DFT results

Q: What does DFT-PBEsol give for Cd2S3Zn (I-4m2) (remark: without LO-TO splitting)?
A: The top optical phonon is 304 cm⁻¹.

Q: What does optB88-vdW give for B2Ru (Fddd) (remark: doubtful)?
A: The density of states within about 0.2 eV of the Fermi level is 0.055 states/eV per atom.

Measurements on Bi2O6Sr (P-31m) find a volume of 15.77 Å³/atom (diffraction).
Q: What does DFT-r2SCAN give for Bi2O6Sr (P-31m)?
A: The volume is 16 Å³ per atom.

Q: What does DFT-PBEsol give for RbO3Cl (R3m)?
A: The lowest optical phonon at the zone centre (negative if imaginary) is 74.26 cm⁻¹.

Task: estimate the DFT-PBEsol result for InKTe2 (I4/mcm) (in the TlInTe2 lattice).
Answer: hole mass (harmonic mean over directions) 0.537 m_e

Task: estimate the DFT-PBEsol result for B2 LaMg (remark: doubtful).
Answer: resistivity at 300 K 41 μΩ cm

As measured, F2Pb (Fm-3m) has a band gap of 5.0 eV (CaF2 type, approximate).
Q: What does GW (G0W0 from PBEsol) give for β-F2Pb?
A: The computed band gap is 6.3 eV.

When PtS (P42/mmc) is measured, the volume is 18.36 Å³/atom (diffraction).
Task: estimate the DFT-PBE result for cooperite (PtS).
Answer: volume 19 Å³ per atom